{"compound": "V6SnSb", "space_group": "Pm-3", "system": "+1% biaxial strain in the (110) plane", "method": "DFT-PBE", "atomic volume [Å^3/atom]": 15.3}
{"compound": "rhombohedral CoNiC2O6", "space_group": "#148", "system": "-0.8% (10-10) biaxial strain", "method": "PET-OMat-S (machine-learned potential)", "atomic volume [Å^3/atom]": 9.4}
{"compound": "Ag2Cu7Sn2Sb", "space_group": "P3m1", "method": "SevenNet-l3i5 (machine-learned potential)", "atomic volume [Å^3/atom]": 15.9}
{"compound": "tetragonal CoRu", "space_group": "#123", "method": "DFT-r2SCAN", "remark": "doubtful", "atomic volume [Å^3/atom]": 12.2}
{"compound": "Y2GaAl3N6", "space_group": "Cm", "method": "DFT-PBE", "atomic volume [Å^3/atom]": 13.0}
{"compound": "orthorhombic Eu2Zn3Ge", "space_group": "#26", "method": "PBE+U", "atomic volume [Å^3/atom]": 23.0}
{"compound": "rhombohedral ordered Ge0.125Si0.875", "space_group": "#160", "system": "-1.5% [0001] uniaxial strain", "method": "DFT-PBEsol", "atomic volume [Å^3/atom]": 20.2}
{"compound": "rock-salt NaF", "space_group": "#225", "method": "SCAN", "atomic volume [Å^3/atom]": 12.1, "experiment": "volume = 12.49 Å³/atom (341 K, diffraction)"}
{"compound": "tetragonal TeMoO6", "space_group": "#123", "method": "PBEsol+U", "atomic volume [Å^3/atom]": 13.5}
{"compound": "LiGa", "space_group": "Fd-3m", "method": "PET-OMAD-S (machine-learned potential)", "atomic volume [Å^3/atom]": 14.6, "experiment": "volume = 14.67 Å³/atom (diffraction)"}
{"compound": "tetragonal Co4AgCu3", "space_group": "#139", "system": "+0.8% [001] uniaxial strain", "method": "SevenNet-l3i5 (machine-learned potential)", "atomic volume [Å^3/atom]": 12.3}
{"compound": "tetragonal SnH", "space_group": "#131", "method": "DFT-PBEsol", "atomic volume [Å^3/atom]": 15.8}
{"compound": "wurtzite InN", "space_group": "#186", "method": "PW91", "atomic volume [Å^3/atom]": 16.1, "experiment": "volume = 15.39 Å³/atom (diffraction)"}
{"compound": "NaSbO3", "space_group": "Cmcm", "method": "MACE-MPA-0 (machine-learned potential)", "atomic volume [Å^3/atom]": 11.8, "experiment": "NaSbO3 (R-3): volume = 12.92 Å³/atom (diffraction)"}
{"compound": "tetragonal ZrCuPb2", "space_group": "#129", "method": "PET-MAD-S 1.6 (machine-learned potential)", "atomic volume [Å^3/atom]": 21.8}
{"compound": "SnSiO4", "space_group": "P21/c", "system": "at 4 GPa", "method": "DFT-PBEsol", "atomic volume [Å^3/atom]": 9.7}